Computed values

Within HSE06, on the structure from r2SCAN0, Li2TiF6 (space group P42/mnm) is found to have an ion-clamped dielectric constant from the HSE06 hybrid functional of 2.28.
CdGaSbS (space group No. 160) was studied in HSE06, on the structure from r2SCANh, where its ion-clamped dielectric constant from the HSE06 hybrid functional equals 8.56.
Within HSE06, on the structure from r2SCAN+rVV10, BiCuTe₂ (space group No. 156) is found to have an ion-clamped dielectric constant from the HSE06 hybrid functional of 21.45.
Within HSE06, on the structure from r2SCAN+D4, orthorhombic GeS is found to have an ion-clamped dielectric constant from the HSE06 hybrid functional of 9.89. In experiments on GeS (Pnma), the electronic permittivity is 14.8 (along c).
ordered ZrSe₁.₅S₁.₅ (space group No. 6) was studied in HSE06, on the structure from r2SCAN+rVV10, where its ion-clamped dielectric constant from the HSE06 hybrid functional equals 7.39.
Within HSE06, on the structure from r2SCAN+U, orthorhombic VPO₄ (space group No. 63) is found to have an ion-clamped dielectric constant from the HSE06 hybrid functional of 3.46.
PbSb₂O₆ (space group No. 162) was studied in HSE06, on the structure from r2SCAN, where its ion-clamped dielectric constant from the HSE06 hybrid functional equals 3.89.